r²SCAN+D3(BJ) gives PbCa$_{2}$Cl$_{6}$ [P-31m] (P-31m order with 67% unlike pairs) a volume of 28.7 Å³ per atom. rev-vdW-DF2 gives AuAgS [P2$_{1}$/m] a volume of 22.4 Å³ per atom. r²SCAN predicts that Nb$_{6}$Co [I4/mmm] (-0.75% uniaxial strain along [001]) has a volume of 16.8 Å³ per atom. GGA-PBEsol predicts that RuCo2Ni2Si10 [R3m] (at 6 GPa) has a volume of 12.7 Å³ per atom. GFN1-xTB (tight binding) predicts that TiPt2S2Se4 [P-3m1] (remark: doubtful: it relaxed to a cell whose proportions differ from the given one's by over 8%) has a volume of 18.0 Å³ per atom. HSE06 predicts that Ag$_{2}$Nb [Immm] has a volume of 17.2 Å³ per atom. MS-B86bl gives Pt$_{4}$LiCa$_{2}$Ge$_{3}$ [P-4m2] a volume of 18.4 Å³ per atom. r²SCAN predicts that PbGe$_{3}$SSe$_{3}$ [Cm] (-1.5% uniaxial strain along [010]) has a volume of 24.8 Å³ per atom. r²SCAN gives F6LiTiTl [P312, #149] (biaxial ε∥ = +3%, (0001) plane) a volume of 16.1 Å³ per atom. r²SCAN50 gives InAl5As3P3 [P3m1] a volume of 21.9 Å³ per atom. GGA-PBEsol predicts that hexagonal gadolinium(III) oxide (+1.6% biaxial strain in the (11-20) plane) has a volume of 14.1 Å³ per atom. In the lab, unstrained Gd2O3 (Ia-3) shows a volume of 15.70 Å³/atom (diffraction). r²SCAN gives Co$_{6}$Ir$_{3}$MoNb$_{2}$ [Pmmm] (-1.2% biaxial strain in the (001) plane) (remark: doubtful) a volume of 12.7 Å³ per atom. SevenNet-0 (machine-learned potential) gives TiCoNiCu [Pmmm] a volume of 12.0 Å³ per atom. r²SCAN gives Nb$_{5}$Se$_{4}$ [I4/m] a volume of 18.9 Å³ per atom. PET-OMat-S (machine-learned potential) gives Gd$_{2}$CuO$_{4}$ (gadolinium copper oxide) [I4/mmm] a volume of 13.0 Å³ per atom. Experimentally, Gd2CuO4 (I4/mmm) has a volume of 12.75 Å³/atom (diffraction). r²SCAN predicts that Nb$_{11}$Ti [Immm] (at 4 GPa) has a volume of 17.5 Å³ per atom. PET-OMat-S (machine-learned potential) predicts that Mg$_{2}$Ge$_{2}$S$_{3}$Se [R-3m] has a volume of 19.8 Å³ per atom. GGA-PBEsol gives W$_{7}$BaO$_{9}$ [P4/mmm] a volume of 11.9 Å³ per atom. r²SCAN gives NiCo$_{5}$S$_{8}$ [F-43m] a volume of 14.3 Å³ per atom. HSE06 predicts that stannite HgCu$_{2}$SiTe$_{4}$ [I-42m] (at 1 GPa) has a volume of 27.7 Å³ per atom. r²SCAN+rVV10 predicts that SnZrHf$_{2}$S$_{8}$ [P2/m] has a volume of 22.8 Å³ per atom. r²SCAN+D3(BJ) gives Ga2SeS [Cm] a volume of 23.2 Å³ per atom. HSE06 predicts that CsTaF6 [R-3m] has a volume of 20.5 Å³ per atom. MACE-MPA-0 (machine-learned potential) gives CuGaO$_{2}$ (copper(I) gallium oxide) [Pna2$_{1}$] (-2.4% biaxial strain in the (010) plane) a volume of 12.0 Å³ per atom. In experiments on unstrained CuGaO2 (Pna21), the volume is 11.90 Å³/atom (293 K, diffraction).